Simulation summary

At the DFT (r2SCAN) level, wolframite-type MgMoO4 (space group P2/c) shows a total (electronic + ionic) dielectric constant of 14.3. In the lab, MgMoO4 (C2/m) shows a static permittivity of 7 (polycrystal, microwave measurement).
According to HSEsol, rock-salt EuS (space group Fm-3m) has a total (electronic + ionic) dielectric constant of 14.8. In experiments on EuS (Fm-3m), the static permittivity is 11.1.
According to r²SCANh, cristobalite-type BPO4 (space group I-4) has a total (electronic + ionic) dielectric constant of 4.7.
At the DFT (PBE) level, X2-Y2SiO5 shows a total (electronic + ionic) dielectric constant of 12.0. As measured, it has a static permittivity of 11.47 (greatest principal value, infrared generalized ellipsometry).
According to r²SCAN+D3, aragonite (CaCO3) has a total (electronic + ionic) dielectric constant of 8.7. Experimentally, it has a static permittivity of 8.67 (aragonite, at 1 MHz).
According to revPBE+D3, rock-salt KF has a total (electronic + ionic) dielectric constant of 6.1. Measurements on it find a static permittivity of 5.5 (table mostly at 300 K).
According to r²SCAN0, monoclinic ZnWO4 has a total (electronic + ionic) dielectric constant of 16.6. In the lab, it shows a static permittivity of 16.6.
According to revPBE, spinel CoCr2O4 has a total (electronic + ionic) dielectric constant of 18.0.
At the r²SCAN+D3 level, B2 CsCl shows a total (electronic + ionic) dielectric constant of 7.0. In experiments on it, the static permittivity is 6.95.
According to r²SCAN+D3, ferroelectric LiNbO3 (space group R3c) has a total (electronic + ionic) dielectric constant of 34.1. Experimentally, LiNbO3 (R3c) has a static permittivity of 28 (single crystal, 298 K, component along modulating field).
At the DFT (r2SCAN) level, zinc-blende BeTe shows a total (electronic + ionic) dielectric constant of 8.1.
According to r²SCAN0, chalcopyrite ZnSiAs2 has a total (electronic + ionic) dielectric constant of 11.0.
At the revPBE+D3 level, scheelite-type NaIO4 shows a total (electronic + ionic) dielectric constant of 8.4. Measurements on it find a static permittivity of 6.3 (scheelite structure, polycrystal, 298 K).
According to BLYP, BaFeF4 (space group Cmc21) has a total (electronic + ionic) dielectric constant of 13.7.
At the RPBE level, Y3Fe5O12 (space group Ia-3d) shows a total (electronic + ionic) dielectric constant of 30.3. In the lab, it shows a static permittivity of 15 (garnet, commercial microwave garnet).
At the r²SCAN+D3 level, B2 CsI shows a total (electronic + ionic) dielectric constant of 6.6. When CsI (Pm-3m) is measured, the static permittivity is 6.32 (4.2 K).
According to DFT (PBE), hambergite (Be2(BO3)(OH)) has a total (electronic + ionic) dielectric constant of 4.8.
At the PBE+D3 level, sellaite (MgF2) shows a total (electronic + ionic) dielectric constant of 5.5. As measured, MgF2 (P42/mnm) has a static permittivity of 5.165 (tetragonal, at 32.9 GHz).
According to revPBE, Li2SO4·H2O (space group P2_1) has a total (electronic + ionic) dielectric constant of 5.5. Measurements on it find a static permittivity of 5.6 (298 K, epsilon11 component).
At the revPBE+D3 level, B4C (space group Cm) shows a total (electronic + ionic) dielectric constant of 8.3. Experiment gives B4C (rhombohedral, R-3m) a static permittivity of 10.
At the HSE06+D3 level, B1 SrO shows a total (electronic + ionic) dielectric constant of 15.6. In experiments on SrO (Fm-3m), the static permittivity is 13.1 (rocksalt).
According to B3LYP, thortveitite-type Mn2P2O7 has a total (electronic + ionic) dielectric constant of 10.4. Measurements on it find a static permittivity of 7.34 (powder, microwave dielectric measurement).
According to hybrid DFT (HSE06), catangasite (Ca3Ga3TaSi2O14) has a total (electronic + ionic) dielectric constant of 26.8. As measured, it has a static permittivity of 15.31 (in the basal plane, 296 K, clamped).
At the HSEsol level, BiMg2VO6 (space group Pnma) shows a total (electronic + ionic) dielectric constant of 12.0.
At the RPBE level, KIO4 (space group I41/a) shows a total (electronic + ionic) dielectric constant of 7.5. Experimentally, it has a static permittivity of 5.09 (scheelite structure, polycrystal, 298 K).
At the revPBE level, fergusonite SmNbO4 shows a total (electronic + ionic) dielectric constant of 17.4. Measurements on SmNbO4 (C2/c) find a static permittivity of 18.8 (ceramic, microwave frequency (GHz)).
At the HSEsol level, zabuyelite (Li2CO3) (space group C2/c) shows a total (electronic + ionic) dielectric constant of 5.3. As measured, it has a static permittivity of 4.9 (291 K, at 200 kHz).
At the hybrid DFT (HSE06) level, trigonal Se shows a total (electronic + ionic) dielectric constant of 5.5. In the lab, it shows a static permittivity of 8.5 (hexagonal, 300 K).
According to hybrid DFT (HSE06), ilmenite NiTiO3 (space group R-3) has a total (electronic + ionic) dielectric constant of 18.8. When it is measured, the static permittivity is 17.1 (powder, impedance spectroscopy at 1 kHz).
According to r²SCAN+D3, cubic BaF2 has a total (electronic + ionic) dielectric constant of 7.5. In experiments on it, the static permittivity is 7.33 (fluorite).
At the DFT (PBE) level, γ-AgI shows a total (electronic + ionic) dielectric constant of 7.5. Experiment gives AgI (F-43m) a static permittivity of 10 (sphalerite).
At the DFT (r2SCAN) level, BeAl2O4 (space group Pnma) shows a total (electronic + ionic) dielectric constant of 8.8. Experiment gives BeAl2O4 (Pnma) a static permittivity of 8.93 (chrysoberyl).